| compound | space group | case | functional | remark | result | lab value |
|---|---|---|---|---|---|---|
| ZrNbC2 | R-3m, No. 166 | -1.5% uniaxial strain along [0001] | PET-MAD-S 1.6 (machine-learned potential) | - | volume 12 Å³ per atom | - |
| beta-tridymite SiO2 | P63/mmc, No. 194 | -1% biaxial strain in the (0001) plane | PBEsol | - | energy relative to the unstrained cell 3.273 meV/atom; mean in-plane stress, positive in tension -2.857 GPa | - |
| Ga3AlSb2As2 | Pmm2, No. 25 | +1% biaxial strain in the (100) plane | PET-OMat-S (machine-learned potential) | - | energy relative to the unstrained cell 1.747 meV/atom; mean in-plane stress, positive in tension 1.055 GPa | - |
| InAlN2 | R-3m, No. 166 | - | PET-OMAD-S (machine-learned potential) | - | shear modulus (Hill average) 131.9 GPa; Young's modulus (Hill average) 324.3 GPa; elastic constant C11 410.7 GPa; elastic constant C12 148.4 GPa; elastic constant C13 59.83 GPa; elastic constant C33 441.6 GPa | - |
| AlPO4 | I-4, No. 82 | - | HSE06 | - | calculated band gap 7.6 eV | AlPO4 (phase not stated): optical gap 8.1 eV |
| CSi3O8 | C2/m, No. 12 | - | MACE-MPA-0 (machine-learned potential) | - | lowest optical phonon at the zone centre (negative if imaginary) -473.5 cm⁻¹ | - |
| WNb3Se7Te | P3m1, No. 156 | - | GFN1-xTB (tight binding) | without LO-TO splitting | highest zone-center phonon frequency 301 cm⁻¹ | - |
| wurtzite CdSe | P63mc, No. 186 | - | LDA | - | calculated band gap 0.3 eV | band gap 1.7 eV (bulk) |
| orthorhombic BaTiO3 | - | at 3 GPa | PBE | without LO-TO splitting | highest zone-center phonon frequency 531 cm⁻¹ | BaTiO3 (Amm2) at ambient pressure: highest zone-centre phonon 532 cm⁻¹ (Raman scattering) |
| Ta3CN2 | Pmm2, No. 25 | -2.4% uniaxial strain along [100] | PW91 | - | density of states within about 0.4 eV of the Fermi level 0.242 states/eV per atom | - |
| Mg3WO6 | R-3, No. 148 | - | WC | doubtful | mean electron effective mass 1.78 electron masses | - |
| CdI2 | R-3m, No. 166 | - | PET-OMat-S+D3(BJ) (machine-learned potential) | - | volume 36 Å³ per atom | CdI2 (P3m1): volume 35.45 Å³/atom (diffraction) |
| SnZnO2 | P4mm | at 4 GPa | r2SCAN+D3(BJ) | - | volume 14 Å³ per atom | - |
| Ba3HfTi2O9 | P-3m1, No. 164 | - | MACE-MPA-0 (machine-learned potential) | - | lowest optical phonon at the zone centre (negative if imaginary) -152.4 cm⁻¹ | - |
| Sr4IrMnO8 | P4/mmm, No. 123 | - | r2SCAN | - | largest spin moment on one atom 3.160 μB | - |
| Ge7Si | P3m1, No. 156 | -2.25% uniaxial strain along [11-20], other dimensions held | r2SCAN | - | energy relative to the unstrained cell 5.815 meV/atom; uniaxial stress, positive in tension -3.816 GPa | - |
| Ti3C2 | R3m | +3% biaxial strain in the (0001) plane, other dimensions held | optB86b-vdW | - | density of states within about 0.2 eV of the Fermi level 0.470 states/eV per atom | - |
| cubic BaZrO3 | - | +2.4% biaxial strain in the (110) plane | rigid-ion Morse (force field) | - | energy relative to the unstrained cell 17.00 meV/atom; mean in-plane stress, positive in tension 7.375 GPa | - |
| alpha-Sn | Fd-3m | - | GFN1-xTB (tight binding) | - | Vickers hardness (empirical estimate) 2.425 GPa; longitudinal speed of sound in a polycrystal 3.742 km/s; transverse speed of sound in a polycrystal 1.675 km/s; elastic Debye temperature 172.9 K | Debye temperature 210 K (gray); Sn (I41/amd): transverse speed of sound 1.67 km/s (293 K, isotropic solid); Sn (body-centred tetragonal, I41/amd): Knoop hardness 7 kgf/mm²; Sn (white, I41/amd): longitudinal speed of sound 3.3 km/s (298 K) |
| MgAs2TiS6 | R3, No. 146 | - | PET-OMat-S (machine-learned potential) | - | formation energy -0.7 eV per atom | - |
| YScAlN3 | P3m1 | - | r2SCAN0 | - | calculated smallest direct gap 3.621 eV | - |
| Hf2IrAgSn2 | R3m, No. 160 | +0.8% uniaxial strain along [1-100] | PBE | doubtful | mean electron effective mass 0.43 electron masses | - |
| La2AsF2Cl | P4mm, No. 99 | - | PBE | - | shear modulus (Hill average) 27.97 GPa; Young's modulus (Hill average) 73.56 GPa; elastic constant C11 116.2 GPa; elastic constant C12 38.01 GPa; elastic constant C13 48.70 GPa | - |
| Li3V3NbO8 | C2/m, No. 12 | - | PET-OMat-S (machine-learned potential) | - | volume 11 Å³ per atom | - |
| Lu2Ge2O5 | P-3m1 | at 8 GPa | PBEsol | - | hole mass (harmonic mean over directions) 1.391 m_e | - |
| RbScFeN2 | P-4m2, No. 115 | - | MACE-MPA-0 (machine-learned potential) | not the ground state; without LO-TO splitting | highest zone-center phonon frequency 622 cm⁻¹ | - |
| Ti2P2As3I3 | Cm, No. 8 | - | PBE+D3(BJ) | - | density of states within about 0.2 eV of the Fermi level 0.415 states/eV per atom | - |
| MnAu2 | I4/mmm, No. 139 | at 10 GPa | PBE | without LO-TO splitting | highest zone-center phonon frequency 203 cm⁻¹ | - |
| MoV3O8 | C2/m | +0.75% biaxial strain in the (001) plane | r2SCAN | - | longest distance from V to its first shell of neighbours 1.988 Å; strain normal to the (001) plane -0.904 % | - |
| Hf2TiN3 | C2/m, No. 12 | - | PBE | - | density of states within about 0.4 eV of the Fermi level 0.345 states/eV per atom | - |
| Ca2AlBiO6 | Fm-3m, No. 225 | at 6 GPa | PBE0@PBE | - | calculated smallest direct gap 3.482 eV | - |
| AlN | - | -4.5% uniaxial strain along [11-20], other dimensions held | MEAM (force field) | - | energy relative to the unstrained cell 24.37 meV/atom; uniaxial stress, positive in tension -17.63 GPa | - |